Simulation summary

formula & symmetry & case & measured & theory & remark & result \\
\hline
Cd3Te2S & Fdd2 & neutral Cd vacancy, Cd-rich & - & r²SCAN+rVV10 & - & energy of formation 2.76 eV \\
Zn₃HgO₄ & Pmn2₁ & point defect N_{O} & - & the study of a defect (r²SCAN, against HSE06's band edges) & - & defect formation energy E_f (EF at midgap, most favorable chemical potentials) 4.53 eV; formation energy of the defect on its preferred site (Fermi level at midgap, most favourable chemical potentials) 4.50 eV \\
Nb₈YGd₇O₃₂ & C2 & - & - & r2SCAN & - & mean atomic volume 12.7 Å³/atom \\
Ta(211) surface & Im3̄m & - & - & r2SCAN & on (211), with the saddle 0.75 eV below the gas & r2SCAN activation energy for H₂O dissociation from the gas phase 0.00 eV \\
MnP-type CrP & Pnma & (101) surface & - & RPBE & - & DFT-RPBE adsorption energy Ead of molecularly adsorbed CO -1.41 eV \\
Sc₈N₅(0001) surface & R3̄m & - & - & r2SCAN & - & surface energy 1.48 J m-2 \\
beta-As₂Te₃ & R3̄m & - & As2Te3 (monoclinic, C2/m): band gap = 1.0 eV (0 K) & HSE06 & - & calculated min. direct gap 0.56 eV \\
AlLa₃Ge & Pmc2₁ & - & - & PBEsol & - & magnetization M 0.00 μ_B/atom \\
Sm3WO6(BO3) & P63 & - & - & r2SCAN & - & self-trapped electron level depth 1.39 eV; electron self-trapping energy 0.56 eV \\
In₂Cd₃Se₆ & R3 & point defect Vac_{Se}⁰, in the selenium-rich limit & - & r2SCAN & - & energy of formation 1.84 eV \\
TiNi₂O₄(110) surface & P4₁22 & - & - & r2SCAN & - & surface energy 1.10 J m-2 \\
Bi6SbO12 & R-3 & (14-50) surface & - & PBEsol & - & work function 5.18 eV \\
InAgTe₂ & P4̄m2 & - & InAgTe2 (I-42d): formation enthalpy = -115.1 kJ/mol, or -0.2982 eV/atom (powder, 298 K, solid-state EMF at 420-489 K) & r²SCAN+rVV10 & - & E_f -0.32 eV atom⁻¹ \\
Al₄InSb₅ & Imm2 & - & - & DD-r²SCANH with spin-orbit coupling & - & energy by which the lowest direct gap exceeds the band gap with the DD-r2SCANH functional 0.23 eV \\
tetragonal LaVO4 & I41/amd & neutral O vacancy, O-rich & - & HSE06 & - & energy of formation 5.14 eV \\
Ca2Au9Zn3 & C222 & - & - & r2SCAN & - & mean atomic volume 18.6 Å³/atom \\
Al₄CaS₇ & Pmn2₁ & - & - & r2SCAN & - & shear modulus 18 GPa; elastic modulus 42 GPa \\
Ga₉Ru₃La₂ & Cmcm & - & - & r2SCAN & - & mean atomic volume 17.6 Å³/atom \\
ZrRb₂O₃(120) surface & Pnma & - & - & r²SCAN+rVV10 & - & surface energy 0.71 J m-2 \\
LaPN2 & C2/c & - & - & HSE06 & - & calculated min. direct gap 2.58 eV; calculated energy gap including spin-orbit interaction 1.82 eV \\
Sn₅Au₃Sr₂ & Cmc2₁ & - & - & r²SCAN+rVV10 & - & K0 65 GPa \\
MnK₄O₄ & P1̄ & - & - & r²SCAN+U & - & E_f -1.69 eV atom⁻¹ \\
Nb₃TaC₄ & Pm3̄m & - & - & r²SCAN+rVV10 & - & shear modulus 221 GPa; elastic modulus 540 GPa \\
AlNbHf₂ & Cmcm & - & - & r2SCAN & - & E_f -0.24 eV atom⁻¹ \\
InCuSm & P6̄2m & - & - & r2SCAN & - & elongation ratio of the Wulff shape 1; flatness of the equilibrium crystal shape 1.045; percentage area of the main crystallographic form in the equilibrium habit 51 %; weighted surface energy γ̄ (Wulff shape) 1.18 J m-2; 5 nm particle formation energy -0.288 eV atom⁻¹; ECS sphericity 0.96 \\
CuTi₃N(130) surface & Cmcm & - & - & r2SCAN & - & surface energy 2.07 J m-2 \\
Cu3In & Pmmn & (001) surface & - & r2SCAN & - & surface energy 0.98 J m-2 \\
InNaSi₂O₆ clinopyroxene(221̄) surface & - & - & - & r2SCAN & - & surface energy 1.14 J m-2 \\
KSCN & Pbcm & - & - & r2SCAN & - & shear modulus 11 GPa; elastic modulus 27 GPa \\
CuPd₆Zr & P4/mmm & - & - & r2SCAN & - & elongation ratio of the Wulff shape 1.04; flatness of the equilibrium crystal shape 1; percentage area of the main crystallographic form in the equilibrium habit 44 %; weighted surface energy γ̄ (Wulff shape) 1.726 J m-2; 5 nm particle formation energy -0.268 eV atom⁻¹; ECS sphericity 0.96 \\
Ir₂RuSi₂(112̄0) surface & P3̄m1 & - & - & r2SCAN & - & surface energy 2.30 J m-2 \\
ErZr2Fe9 & R-3m & - & - & r2SCAN & - & mean atomic volume 14.6 Å³/atom \\